Calculated properties

Crystal; Symmetry; System; measured; Method; Remark; Result
TiCuAl₂; Imm2; keeping the CoCuAl₂ lattice; -; DFT-PBEsol; -; "mean distance to the nearest neighbour 2.482 Å; mean distance from the Ti site to its 12 nearest neighbours 2.591 Å"
BaSrCa2Sn2; Pmn21; -; -; PET-MAD-S 1.6 (machine-learned potential); -; formation energy -0.82 eV/atom
In4As3P; Cm; -; -; DFT (r2SCAN); -; "highest zone-centre vibration of the computed cell 301.7 cm⁻¹; energy of mixing from InP and InAs in the P63mc structure 4.453 meV/atom"
Ba₃GeSn₂O₉; P3̄m1; -; -; HSE03; without LO-TO splitting; highest zone-center phonon frequency 765 cm-1
Zn₂SSe; P3m1; +0.5% biaxial strain parallel to (0001); -; Stillinger-Weber (force field); -; "energy relative to the unstrained cell 0.465 meV/atom; mean in-plane stress, positive in tension 0.639 GPa"
CaZnSn; F4̄3m; -; CaZnSn (P63mc): volume = 23.86 Å³/atom (diffraction); PET-MAD-S 1.6 (machine-learned potential); -; volume 24.6 Å³/atom
HfSe₂Cl₂; P1̄; -; -; PET-OMAD-S+D3(BJ) (machine-learned potential); -; lowest optical phonon at the zone centre (negative if imaginary) 71.95 cm⁻¹
LaScSe₂; P4/mmm; -; -; DFT-PBEsol; -; bulk modulus 79 GPa
LaSH; P63/mmc; -; -; hybrid DFT (HSE06); -; "computed smallest direct gap 3.145 eV; hole mass (harmonic mean over directions) 0.606 m_e"
InGeBi; Cm; -; -; BEEF-vdW; -; "density of states within about 0.2 eV of the Fermi level 0.654 states/eV per atom; mean Fermi velocity 8.530 10⁵ m/s"
In₂HfN₃; P3̄m1; -; -; DFT-PBEsol; doubtful: two programs disagree under PBEsol; longitudinal speed of sound in a polycrystal 4.661 km/s
WMoN₂; Amm2; -; -; DFT (LDA); -; density of states within about 0.2 eV of the Fermi level 0.539 states/eV per atom
H₂Ba₂SOI₂; Cm; -; -; rev-vdW-DF2; -; volume 26.2 Å³/atom
HgZnSe₂; Pna2₁; -; -; Stillinger-Weber (force field); -; volume 25.3 Å³/atom
Fe₂Co₃Si; P3̄m1; -; -; hybrid DFT (HSE06); -; "elastic constant C13 105.8 GPa; elastic constant C33 404.1 GPa; elastic constant C44 108.0 GPa; largest spin moment on one atom 3.321 μB; Poisson's ratio (Hill average) 0.253; longitudinal speed of sound in a polycrystal 6.881 km/s"
wurtzite MgTe; -; -0.75% biaxial strain parallel to (0001); -; WC; -; lowest optical phonon at the zone centre (negative if imaginary) 34.88 cm⁻¹